## Rh₃Cu₂Ag₂ intermetallic in I4mm, no. 107
r2SCAN meta-GGA results
density of electronic states g(E) within roughly 0.4 eV on either side of the Fermi level: 0.847 states/eV per atom
spin polarisation in the vicinity of the Fermi level: -16.66 %
maximum spin magnetic moment on a single atom: 0.646 μ_B
relative energy vs. Cmcm ordering: -22.98 meV/atom

## Cu₂Ag intermetallic in I4/mmm, no. 139, lattice parameters set to Pd₂Ag values
DFT (PBEsol) results
density of electronic states g(E) within roughly 0.2 eV on either side of the Fermi level: 0.335 states/eV per atom
Fermi-surface average of v_F: 9.553 10⁵ m/s
G_VRH: 25.17 GPa
Young's modulus E in the Hill approximation: 66.38 GPa
C11: 130.4 GPa
C12: 26.58 GPa

## Ta4RhSi in I422
optB86b-vdW results
E_f: -0.4 eV per atom

## ordered Mg₀.₂₅Cd₀.₇₅S₀.₂₅Se₀.₇₅ in P3m1, no. 156, -4.5% biaxial strain parallel to (0001)
vdW-DF3-opt1 results
hole effective mass m_h* harmonically averaged over directions: 0.249 m0

## Sc₄FePd₂Zn intermetallic in R3̄m, no. 166
PET-OMat-S (machine-learned potential) results
lowest zone-center optical phonon frequency (negative if imaginary): 78.09 cm⁻¹

## cubic TaC, -1.2% biaxial strain parallel to (111)
DFT (PBEsol) results
V/N: 11 A^3/atom
lab value: unstrained TaC (Fm-3m): volume = 11.04 Å³/atom (diffraction)

## AlSbSe₂Te in P3m1, no. 156
rev-vdW-DF2 results
remark: without LO-TO splitting
maximum zone-center phonon frequency (no LO-TO splitting): 304 cm⁻¹

## Cr₂TiVN₄ (chromium titanium vanadium nitride) in Cm, no. 8, lattice parameters set to Cr₂TiNbN₄ values
r2SCAN meta-GGA results
total magnetic moment per atom: 0.2 μB per atom

## TiVPt₂Se₈ (titanium vanadium platinum selenide) in P2/m, no. 10
HSE06 hybrid DFT results
total magnetic moment per atom: 0.1 μB per atom

## GaAl3BN5 in R3m, on the lattice of InAl3BN5
DFT (PBEsol) results
hole effective mass m_h* harmonically averaged over directions: 0.631 m0

## SnSbSe in Pnna, no. 52
HSE06 hybrid DFT results
calculated energy band gap: 1.5 eV

## NpNi₂Ge₂ (neptunium nickel germanide) in I4/mmm, no. 139
r2SCAN meta-GGA results
remark: not the ground state
V/N: 16 A^3/atom

## Hf₂Mn intermetallic in I4/mmm, no. 139
rMS-RPBEl results
density of electronic states g(E) within roughly 0.2 eV on either side of the Fermi level: 1.147 states/eV per atom
Fermi-surface average of v_F: 2.886 10⁵ m/s

## RbAuF₄ (rubidium gold fluoride) in P4/mmm, no. 123, lattice parameters set to CsAuF₄ values
SG4 results
calculated energy band gap: 0.0 eV

## NbPtSe₃Te in Cm, no. 8
HSE06+D3(BJ) results
remark: doubtful: it includes the strain energy of another functional's geometry
E_f: -0.5 eV per atom

## zinc-blende GaN
mTASK results
calculated energy band gap: 2.6 eV
lab value: band gap = 3.3 eV (zincblende, extrapolated to 0 K)

## Pt3Ir2Co5 in P3m1
PET-OMat-S (machine-learned potential) results
C44: 46.10 GPa
ν_H: 0.344
longitudinal sound velocity v_l (polycrystalline): 4.628 km/s
S-wave velocity of the polycrystalline material: 2.256 km/s
Debye temperature Θ_D from the average sound velocity: 318.1 K

## AlB₅N₆ in P3m1, no. 156, -1.2% biaxial strain parallel to (101̄0)
DFT (PBEsol) results
V/N: 6 A^3/atom

## YAlCO in R3̄m, no. 166, uniaxial strain ∥ [112̄0]: -2.4%
r2SCAN meta-GGA results
hole effective mass m_h* harmonically averaged over directions: 0.432 m0
strain-induced change in total energy: 7.040 meV/atom
tension-positive uniaxial stress: -6.939 GPa

## Ag₂AuCu₅ intermetallic in Cmmm, no. 65
GAM results
calculated energy band gap: 0.0 eV

## TiO₂ (titanium oxide) in P3₁21, no. 152
WC results
electron band mass: 1.16 m0
lab value: TiO2 (anatase, I41/amd): electron mass = 1 m_e (smallest effective mass, slightly oxygen-deficient)

## ZrIr₂Si (zirconium iridium silicide) in Cmcm, no. 63, -1.5% biaxial strain parallel to (010)
r2SCAN meta-GGA results
lattice parameter a: 3.671 Å
cell length b: 9.791 Å
lattice parameter c: 6.810 Å
crystal density: 13.67 g/cm³
mean NN distance: 2.506 Å
shortest Zr–neighbor distance in the first coordination shell: 2.760 Å

## MoGa₂ intermetallic in P6₂22, no. 180, +0.75% biaxial strain parallel to (0001)
DFT (PBEsol) results
V/N: 18 A^3/atom

## Pt7Cu in Fm-3m, -2% uniaxial strain along [111]
r2SCAN meta-GGA results
density of electronic states g(E) within roughly 0.2 eV on either side of the Fermi level: 1.166 states/eV per atom
strain-induced change in total energy: 4.790 meV/atom
tension-positive uniaxial stress: -5.239 GPa